Simulation summary

Formula  Space group  Case  Theory  Remark  top zone-centre optical mode [1/cm]  experiment
B3GaN4  P3m1  -  N12  without LO-TO splitting  1246  -
AuSnSb2  Cmmm  at 1 GPa  GGA-PBEsol  without LO-TO splitting  144  -
Zn4STe3  R3m  -  r²SCAN  without LO-TO splitting  304  -
Pb<sub>4</sub>CdSTe<sub>4</sub>  R-3m  -1.6% biaxial strain in the (0001) plane  GGA-PBEsol  without LO-TO splitting  191  -
Cd<sub>5</sub>HgSe<sub>4</sub>Te<sub>2</sub>  P3m1  +4.5% uniaxial strain along [11-20]  Stillinger-Weber (force field)  without LO-TO splitting  246  -
FePdPt<sub>2</sub>  P4/mmm  +0.75% uniaxial strain along [110]  HSE  without LO-TO splitting  221  -
BaMgGeSe<sub>4</sub>  P4/nbm  -  PET-OMAD-S+D3(BJ) (machine-learned potential)  without LO-TO splitting  347  -
Ge<sub>6</sub>SiO<sub>8</sub>  F-43m  -  MACE-MPA-0 (machine-learned potential)  without LO-TO splitting  806  -
SrAu<sub>2</sub>Te<sub>2</sub>  I4/mmm  -  DFT-LDA  without LO-TO splitting  137  -
YIn2GaN4  Pm  -  HSE  without LO-TO splitting  653  -
delafossite ScCuO2  R-3m  +0.5% biaxial strain in the (11-20) plane  HSE  without LO-TO splitting  692  -
chalcopyrite ZnGeAs2  I-42d  +1.2% biaxial strain in the (110) plane  r²SCAN  without LO-TO splitting  268  unstrained ZnGeAs2 (I-42d): highest zone-centre phonon = 276 cm⁻¹ (room-temperature micro-Raman)
Ba<sub>2</sub>RuInO<sub>6</sub>  Fm-3m  +0.5% biaxial strain in the (111) plane  SevenNet-0 (machine-learned potential)  not the ground state; without LO-TO splitting  697  -
La<sub>2</sub>PdCuGe<sub>2</sub>  P-6m2  -  HSE  without LO-TO splitting  219  -
Li<sub>2</sub>TlSbO<sub>4</sub>  I-42m  on the lattice of Li2TlAsO4  r²SCAN  without LO-TO splitting  719  -
In3B2AsSb4  R3m  -  PET-OMAD-S (machine-learned potential)  doubtful: the cell isn't fully relaxed; without LO-TO splitting  575  -
K<sub>3</sub>AlP<sub>2</sub>  Ibam  +2.4% biaxial strain in the (001) plane, other dimensions held  GGA-PBEsol  without LO-TO splitting  362  -
Ti<sub>2</sub>B  R-3m  -  r²SCAN  without LO-TO splitting  552  -
NbZr<sub>2</sub>C  Cmcm  -  PET-MAD-S 1.6 (machine-learned potential)  without LO-TO splitting  490  -
RuCu<sub>8</sub>  I4/mmm  on the lattice of RuNi8  MACE-MPA-0 (machine-learned potential)  without LO-TO splitting  259  -
SnPbGe<sub>2</sub>  Pmc2<sub>1</sub>  +1.6% biaxial strain in the (001) plane, other dimensions held  PET-OMAD-S (machine-learned potential)  without LO-TO splitting  204  -
HfTi<sub>3</sub>N<sub>2</sub>  Amm2  -  SevenNet-l3i5 (machine-learned potential)  without LO-TO splitting  475  -
Zn<sub>2</sub>STe  I-42d  -  GGA-PBEsol  without LO-TO splitting  302  -
K<sub>2</sub>GeBr<sub>4</sub>  C2/m  +1% biaxial strain in the (001) plane  GGA-PBEsol  without LO-TO splitting  151  -